Simulation summary

We ran HSE06 on NbRu$_{2}$Li in Fm$\bar{3}$m, #225 and found that its density of states within about 0.2 eV of the Fermi level is 0.530 states/eV per atom and its mean Fermi velocity is 5.548 10⁵ m/s.

When Co$_{5}$Ir in P4/mmm, #123 is calculated with MACE-MPA-0 (machine-learned potential), the lowest optical phonon at the zone centre (negative if imaginary) is 89.04 cm⁻¹.

When C4H9N5 in C2/c (-0.5% biaxial strain in the (001) plane) is calculated with HSE06+D3, the lattice constant a is 15.94 Å, the lattice constant b is 6.070 Å, the lattice constant c is 12.74 Å, the density is 1.381 g/cm³, the mean distance to the nearest neighbour is 1.150 Å and the shortest distance from H to its first shell of neighbours is 1.065 Å.

We ran MACE-MPA-0 (machine-learned potential) on LiO (lithium peroxide) in Fm$\bar{3}$m, #225 and found that its volume is 8.5 Å³/atom. Experiment gives LiO (P63/mmc) a volume of 8.47 Å³/atom (diffraction).